First-principles data

BaAl4 (space group I4/mmm)
functional: PBEsol
remark: without LO-TO splitting
top zone-centre optical mode: 339 cm-1

KLaMoO4 (space group P4/nmm, tetragonal)
functional: MACE-MPA-0 (machine-learned potential)
remark: without LO-TO splitting
top zone-centre optical mode: 640 cm-1

IrCu (space group R-3m)
functional: PBEsol
remark: without LO-TO splitting
top zone-centre optical mode: 266 cm-1

InSb3SeTe5 (space group Cm)
functional: MACE-MPA-0+D3(BJ) (machine-learned potential)
remark: without LO-TO splitting
top zone-centre optical mode: 172 cm-1

rock-salt RbF (space group Fm-3m, cubic)
functional: r2SCAN
remark: without LO-TO splitting
top zone-centre optical mode: 160 cm-1
experiment: highest zone-centre phonon 156 cm⁻¹ (far-infrared reflection)

Cd2Zn2S3Te (space group P3m1, trigonal)
functional: MACE-MPA-0 (machine-learned potential)
remark: without LO-TO splitting
top zone-centre optical mode: 296 cm-1

PbHgI4 (space group P3m1, trigonal)
functional: PET-OMat-S+D3(BJ) (machine-learned potential)
remark: without LO-TO splitting
top zone-centre optical mode: 129 cm-1

LuYAu6 (space group R-3m)
functional: MACE-MPA-0 (machine-learned potential)
remark: without LO-TO splitting
top zone-centre optical mode: 138 cm-1

GaAlAsSb (space group P3m1, trigonal), (0001) plane strained biaxially by -1.6%
functional: PBE
remark: without LO-TO splitting
top zone-centre optical mode: 325 cm-1

ordered MoS1.5Se0.5 (space group P3m1, trigonal), ε_[1-100] = -3%, uniaxial
functional: MACE-MPA-0+D3(BJ) (machine-learned potential)
remark: without LO-TO splitting
top zone-centre optical mode: 487 cm-1

C, sheet, -2% uniaxial strain in its plane, at right angles to a shortest lattice vector
functional: non-SCC DFTB+LJ (tight binding)
remark: doubtful: the k-mesh, or the interpolation on it, may be too coarse; without LO-TO splitting
top zone-centre optical mode: 1839 cm-1

AgBr (space group Fm-3m, cubic), lattice parameters set to AgCl values
functional: GFN1-xTB (tight binding)
remark: without LO-TO splitting
top zone-centre optical mode: 121 cm-1
experiment: unstrained AgBr (Fm-3m): highest zone-centre phonon 79 cm⁻¹ (290 K, far-infrared reflection)

VNiSi (space group F-43m, cubic)
functional: SevenNet-l3i5 (machine-learned potential)
remark: without LO-TO splitting
top zone-centre optical mode: 401 cm-1

ScTaO4 (space group Pc, monoclinic)
functional: PBEsol
remark: without LO-TO splitting
top zone-centre optical mode: 792 cm-1

HgZnSSe (space group R3m, rhombohedral), -3.6% axial strain along [0001] at fixed cross-section
functional: LDA
remark: without LO-TO splitting
top zone-centre optical mode: 322 cm-1

In2AlAsSb2 (space group P3m1, trigonal), (0001) in-plane biaxial strain of +3%, no out-of-plane cell relaxation
functional: r2SCAN
remark: without LO-TO splitting
top zone-centre optical mode: 303 cm-1

AlB3N3P (space group Cm, monoclinic)
functional: PET-OMat-S (machine-learned potential)
remark: without LO-TO splitting
top zone-centre optical mode: 1127 cm-1

Ga3Li (space group Pm-3m)
functional: PBE
remark: without LO-TO splitting
top zone-centre optical mode: 296 cm-1

Ag3CuSn4 (space group P-3m1, trigonal)
functional: PBEsol
remark: without LO-TO splitting
top zone-centre optical mode: 227 cm-1

ordered Si0.5Ge0.5 (space group Ama2, orthorhombic), ε_[100] = +0.8%, uniaxial
functional: LDA
remark: without LO-TO splitting
top zone-centre optical mode: 477 cm-1
experiment: Si0.5Ge0.5 (diamond-type random alloy, Fd-3m): highest zone-centre phonon 490 cm⁻¹ (film, 300 K, Raman scattering)

ordered W0.5Mo0.5Te2 (space group Pmma, orthorhombic)
functional: optB88-vdW
remark: without LO-TO splitting
top zone-centre optical mode: 270 cm-1

cubic perovskite LaAlO3, ε_[110] = -1%, uniaxial
functional: PET-OMAD-S (machine-learned potential)
remark: without LO-TO splitting
top zone-centre optical mode: 667 cm-1

Ca2NCl (space group R-3m, rhombohedral), ε_[0001] = -2%, uniaxial
functional: PBEsol
remark: without LO-TO splitting
top zone-centre optical mode: 429 cm-1

Pb2SnNbO6 (space group P4/mmm, tetragonal)
functional: SevenNet-0 (machine-learned potential)
remark: without LO-TO splitting
top zone-centre optical mode: 624 cm-1